With GGA-PBEsol, we obtain for zircon-type yttrium chromate(V) a spin magnetic moment of Cr of 0.72 μ_B.

Calculations on Nd2Zr2O7 (space group Fd-3m) with GGA-PBE yield a v_L of 6.68 km/s, a shear-wave speed of 3.74 km/s and a Debye temperature (Θ_D) of 512 K. Measurements on it find a Debye temperature of 514 K (pyrochlore, powder, calorimetric, heat capacity).

Calculations on Gd5Si3 (space group P63/mcm) with HSE06+D3 yield a total magnetic moment per atom of 4.75 μ_B/atom.

Calculations on MnO4V2 (space group Fd-3m) with rev-vdW-DF2 yield a bulk elastic modulus of 171 GPa.

With PBE0, we obtain for braunite Mn7O12Si a lattice parameter a of 9.436 angstrom and a unit cell dimension c of 18.652 angstrom. Experimentally, it has a = 9.432, c = 18.703 Å (braunite, single crystal, X-ray diffraction).

Calculations on lithium metal (space group Im-3m) with GGA-PBEsol yield a polycrystalline shear modulus G of 4.45 GPa, an isotropic modulus of elasticity E of 12.1 GPa, an orientation-averaged Poisson's ratio of 0.353, an elastic constant C11 of 14.7 GPa, an elastic constant C12 of 13.1 GPa and an elastic constant C13 of 13.1 GPa. In the lab, it shows a shear modulus of 4.2 GPa (β (bcc, A2)), a Young's modulus of 11.5 GPa (bcc), a Poisson's ratio of 0.36 (bcc, 298 K), a C11 of 13.3 GPa (298 K, EBSD-coupled nanoindentation) and a C12 of 11.44 GPa (bcc, single crystal, 298 K).

With r2SCAN0, we obtain for wolframite indium niobate a lattice parameter a of 4.827 angstrom, a lattice parameter b of 5.749 angstrom, a unit cell dimension c of 5.118 angstrom and a lattice parameter β of 91.09 °. In experiments on it, a = 4.843, b = 5.771, c = 5.149 Å (powder X-ray diffraction at ambient conditions, on the paper's own axes).

With r2SCAN+rVV10, we obtain for rock-salt quicklime (space group Fm-3m) a cohesive energy of 5.81 eV/atom. When it is measured, the cohesive energy is 5.5 eV per atom (cubic, atomization enthalpy at 298 K, thermochemical cycle).